First-principles data

formula & symmetry & system & method & remark & result & observed \\
\hline
MgCdSn2O6 & R3 & - & MACE-MPA-0 (machine-learned potential) & - & bulk modulus 134 GPa & - \\
Si4 Ta1 Zr1 & F222 & - & SCAN & doubtful: it includes the strain energy of another functional's geometry & formation energy -0.5 eV/atom & - \\
Ge1 Hf1 Ni1 & P4/nmm & at the lattice parameters of PdNiGe & PBEsol & - & density of states within about 0.2 eV of the Fermi level 0.437 states/eV per atom & - \\
Bi2 Cd1 Si1 & P-4m2 & - & PBE & - & formation energy 0.3 eV/atom & - \\
Sc2Ge2Te5 & P-3m1 & P-3m1 order with 14% unlike pairs & LDA & - & volume 27 Å³/atom & - \\
α-tungsten diphosphide & - & (001)-plane biaxial strain: -0.5% & PBE & - & lattice constant a 8.484 Å; lattice constant b 3.174 Å; lattice constant c 7.522 Å; density 9.224 g/cm³; mean distance to the nearest neighbour 2.391 Å; shortest distance from P to its first shell of neighbours 2.193 Å & WP2 (alpha, monoclinic OsGe2-type, C2/m): a = 8.49, b = 3.162, c = 7.456 Å (single crystal, single-crystal X-ray diffraction, on the paper's own axes); unstrained WP2 (α, C2/m): density 9.3 g/cm³ \\
I6 Ni1 Sn1 & R3 & - & rev-vdW-DF2 & - & volume 35 Å³/atom & - \\
Nb3Ag & P2/m & - & PBEsol & - & volume 17 Å³/atom & - \\
C1 Cr1 S1 & Pmn2_1 & -1.5% axial strain along [001] at fixed cross-section & LDA & - & density of states within about 0.2 eV of the Fermi level 0.624 states/eV per atom & - \\
Cs2CuYBr6 & Fm-3m & - & PBEsol & - & lowest optical phonon at the zone centre (negative if imaginary) 21.37 cm⁻¹ & - \\
Ag1 Cr1 Se1 Te1 & R3m & at 2 GPa & RPBE & - & volume 28 Å³/atom & - \\
Li2TaNbO6 & R-3 & +1.2% biaxial strain in the (0001) plane & PBEsol & - & strain normal to the (0001) plane -0.861 % & - \\
Hf3TiAl2C2 & P-3m1 & P-3m1 order with 17% unlike pairs & PBE & doubtful: it includes the strain energy of another functional's geometry & formation energy -0.7 eV/atom & - \\
In3 O14 Si2 Sr3 Ta1 & P321 & - & HSE06 & - & calculated band gap 4.7 eV & - \\
HfSnSi2O8 & Pm & +1% biaxial strain in the (001) plane & PBEsol & - & calculated smallest direct gap 2.284 eV & - \\
Ba3 Hf2 O9 Zr1 & Cmmm & - & PBE & - & density 7.434 g/cm³; mean distance to the nearest neighbour 2.274 Å; lattice constant a 5.958 Å; lattice constant b 17.87 Å; lattice constant c 4.212 Å; mean distance from the Hf site to its 6 nearest neighbours 2.102 Å & - \\